Crystal  Symmetry  System  Theory  Remark  Result  experimental value
Sc2Y2GaSb5  R-3m  -  r2SCAN  -  mass per unit volume 5.794 g/cm3; average nearest-neighbor distance 2.976 Å; lattice constant a 4.223 Å; c-axis lattice parameter 52.68 Å; ⟨dNN⟩ (Sb site, 6-fold coordination) 3.006 Å  -
Nb2VSe4Te2  P3m1  -  rev-vdW-DF2  -  mass per unit volume 6.304 g/cm3; average nearest-neighbor distance 2.639 Å; lattice constant a 3.484 Å; c-axis lattice parameter 20.25 Å; ⟨dNN⟩ (Nb site, 6-fold coordination) 2.615 Å  -
FeSnNi6  P4/mmm  -  r2SCAN  -  mass per unit volume 9.310 g/cm3; average nearest-neighbor distance 2.500 Å; lattice constant a 3.620 Å; c-axis lattice parameter 14.34 Å; ⟨dNN⟩ (Fe site, 12-fold coordination) 2.501 Å  -
Mg4RhCd2Ag  R-3m  -  r2SCAN  -  mass per unit volume 6.123 g/cm3; average nearest-neighbor distance 2.787 Å; lattice constant a 4.668 Å; c-axis lattice parameter 22.98 Å; ⟨dNN⟩ (Cd site, 14-fold coordination) 3.053 Å  -
elemental bromine  Cmce  -  r2SCAN+D3(BJ)  -  mass per unit volume 4.248 g/cm3; average nearest-neighbor distance 2.354 Å; lattice constant a 6.860 Å; unit-cell parameter b 4.193 Å; c-axis lattice parameter 8.686 Å; average distance from the Br site to the atoms in its nearest-neighbour shell 2.354 Å  density 4.05 g/cm³ (solid), a = 6.567, b = 4.468, c = 8.694 Å (5 K, neutron powder profile refinement, on the paper's own axes)
La2CrCu3P4  P-4m2  -  r2SCAN  -  mass per unit volume 6.188 g/cm3; average nearest-neighbor distance 2.539 Å; lattice constant a 4.281 Å; c-axis lattice parameter 9.436 Å; average distance from the Cu site to the atoms in its nearest-neighbour shell 2.417 Å  -
Na6CdS4  P63mc  -  r2SCAN  -  mass per unit volume 2.515 g/cm3; average nearest-neighbor distance 2.647 Å; lattice constant a 9.106 Å; c-axis lattice parameter 6.961 Å; ⟨dNN⟩ (Cd site, 4-fold coordination) 2.530 Å  a = 9.124, c = 6.973 Å (hexagonal)
C6Cl4S4  P21/c  -  r2SCAN+D3(BJ)  -  mass per unit volume 2.031 g/cm3; average nearest-neighbor distance 1.561 Å; lattice constant a 9.022 Å; unit-cell parameter b 3.819 Å; c-axis lattice parameter 16.38 Å; conventional unit cell angle β 97.71 °  -
InAlTe3  Pm-3m  -  r2SCAN  -  mass per unit volume 5.564 g/cm3; average nearest-neighbor distance 2.918 Å; lattice constant a 5.390 Å; ⟨dNN⟩ (Te site, 2-fold coordination) 2.695 Å  -
InB3N3P  Amm2  -  r2SCAN  -  mass per unit volume 3.154 g/cm3; average nearest-neighbor distance 1.567 Å; lattice constant a 2.587 Å; unit-cell parameter b 7.717 Å; c-axis lattice parameter 11.61 Å; ⟨dNN⟩ (In site, 2-fold coordination) 2.244 Å  -
Al4Ta3NbO16  C2  -  r2SCAN  -  mass per unit volume 6.843 g/cm3; average nearest-neighbor distance 1.885 Å; lattice constant a 9.179 Å; unit-cell parameter b 10.93 Å; c-axis lattice parameter 6.656 Å; conventional unit cell angle β 133.4 °  -
Y2Co2CIn2  C2/m  -  PBEsol  -  mass per unit volume 7.041 g/cm3; average nearest-neighbor distance 2.204 Å; lattice constant a 11.16 Å; unit-cell parameter b 3.808 Å; c-axis lattice parameter 7.386 Å; conventional unit cell angle β 126.2 °  -
Na2ZrSeO6  R-3  -  PBEsol  -  mass per unit volume 4.668 g/cm3; average nearest-neighbor distance 1.945 Å; lattice constant a 5.394 Å; c-axis lattice parameter 13.22 Å; ⟨dNN⟩ (Se site, 6-fold coordination) 1.802 Å  -
VNiSi  P-62m  -  r2SCAN  not the ground state  mass per unit volume 6.261 g/cm3; average nearest-neighbor distance 2.349 Å; lattice constant a 5.861 Å; c-axis lattice parameter 3.683 Å; closest interatomic contact involving nickel 2.260 Å  -
Mg4Sn2S3Se3  Cm  -  PBEsol  -  mass per unit volume 4.369 g/cm3; average nearest-neighbor distance 2.688 Å; lattice constant a 20.24 Å; unit-cell parameter b 3.902 Å; c-axis lattice parameter 6.814 Å; conventional unit cell angle β 109.4 °  -
LiAgWO4  I-4  -  PBEsol  -  mass per unit volume 5.527 g/cm3; average nearest-neighbor distance 1.891 Å; lattice constant a 5.041 Å; c-axis lattice parameter 8.574 Å; ⟨dNN⟩ (W site, 4-fold coordination) 1.797 Å  -
C18H12N2Te2  C2  -  r2SCAN+D3(BJ)  -  mass per unit volume 2.220 g/cm3; average nearest-neighbor distance 1.205 Å; lattice constant a 18.36 Å; unit-cell parameter b 5.806 Å; c-axis lattice parameter 7.933 Å; conventional unit cell angle β 115.2 °  -
MnFe3Ge4  R3  -  PBEsol  -  mass per unit volume 8.631 g/cm3; average nearest-neighbor distance 2.352 Å; lattice constant a 6.524 Å; c-axis lattice parameter 8.032 Å; ⟨dNN⟩ (Ge site, 13-fold coordination) 2.656 Å  -
Nb6ZnBi2  P-62m  -  r2SCAN  -  mass per unit volume 9.816 g/cm3; average nearest-neighbor distance 2.687 Å; lattice constant a 7.582 Å; c-axis lattice parameter 3.537 Å; average distance from the Nb site to the atoms in its nearest-neighbour shell 3.043 Å  -
NbCu7  Fm-3m  -  r2SCAN  -  mass per unit volume 8.835 g/cm3; average nearest-neighbor distance 2.614 Å; lattice constant a 7.394 Å; ⟨dNN⟩ (Nb site, 12-fold coordination) 2.614 Å  -
pyrite-type titania  -  -  r2SCAN  -  mass per unit volume 4.605 g/cm3; average nearest-neighbor distance 1.987 Å; lattice constant a 4.866 Å; ⟨dNN⟩ (Ti site, 6-fold coordination) 1.987 Å  TiO2 (phase not stated): density 4.25 g/cm³ (theoretical density)
1T-TiSe2  P-3m1  at 4 GPa, started as octahedral (1T)  r2SCAN+D3(BJ)  -  mass per unit volume 5.695 g/cm3; average nearest-neighbor distance 2.521 Å; closest interatomic contact involving titanium 2.521 Å  TiSe2 (hexagonal, P-3m1) at ambient pressure: density 5.26 g/cm³
Sc2In2Al3As7  Cm  -  r2SCAN  -  mass per unit volume 5.388 g/cm3; average nearest-neighbor distance 2.645 Å; lattice constant a 12.16 Å; unit-cell parameter b 5.489 Å; c-axis lattice parameter 8.635 Å; conventional unit cell angle β 98.45 °  -
ZnIn4P4O  R3m  -  r2SCAN  -  mass per unit volume 4.746 g/cm3; average nearest-neighbor distance 2.385 Å; lattice constant a 4.077 Å; c-axis lattice parameter 48.45 Å; ⟨dNN⟩ (O site, 4-fold coordination) 2.337 Å  -
Zr2TaNi4Si4  Imm2  -  r2SCAN  -  mass per unit volume 7.797 g/cm3; average nearest-neighbor distance 2.416 Å; lattice constant a 3.791 Å; unit-cell parameter b 6.353 Å; c-axis lattice parameter 12.56 Å; ⟨dNN⟩ (Ta site, 12-fold coordination) 2.749 Å  -
Hf5MoCu2  I4/mmm  -  r2SCAN  -  mass per unit volume 12.55 g/cm3; average nearest-neighbor distance 2.837 Å; lattice constant a 4.556 Å; c-axis lattice parameter 14.22 Å; ⟨dNN⟩ (Hf site, 14-fold coordination) 3.087 Å  -
Zr2NiGa3  R-3m  -  r2SCAN  -  mass per unit volume 7.733 g/cm3; average nearest-neighbor distance 2.680 Å; lattice constant a 5.221 Å; c-axis lattice parameter 12.29 Å; ⟨dNN⟩ (Ni site, 6-fold coordination) 2.543 Å  -
CaZnBiSb  I4/mmm  -  r2SCAN  -  mass per unit volume 6.722 g/cm3; average nearest-neighbor distance 3.011 Å; lattice constant a 4.426 Å; c-axis lattice parameter 22.00 Å; ⟨dNN⟩ (Ca site, 12-fold coordination) 3.473 Å  -
AgCu5  P2/m  -  PBEsol  -  mass per unit volume 9.581 g/cm3; average nearest-neighbor distance 2.518 Å; lattice constant a 4.452 Å; unit-cell parameter b 2.632 Å; c-axis lattice parameter 6.297 Å; conventional unit cell angle β 91.54 °  -
MgVH6  R-3m  -  r2SCAN  -  mass per unit volume 2.326 g/cm3; average nearest-neighbor distance 1.777 Å; lattice constant a 3.832 Å; c-axis lattice parameter 13.69 Å; ⟨dNN⟩ (H site, 2-fold coordination) 1.796 Å  -
Fe4CoGa5  P4/mmm  -  PBEsol  -  mass per unit volume 9.043 g/cm3; average nearest-neighbor distance 2.468 Å; lattice constant a 2.851 Å; c-axis lattice parameter 14.25 Å; ⟨dNN⟩ (Ga site, 8-fold coordination) 2.469 Å  -
Sc4SiTe3  Pm-3m  -  PBEsol  -  mass per unit volume 5.267 g/cm3; average nearest-neighbor distance 2.855 Å; lattice constant a 5.711 Å; ⟨dNN⟩ (Si site, 6-fold coordination) 2.855 Å  -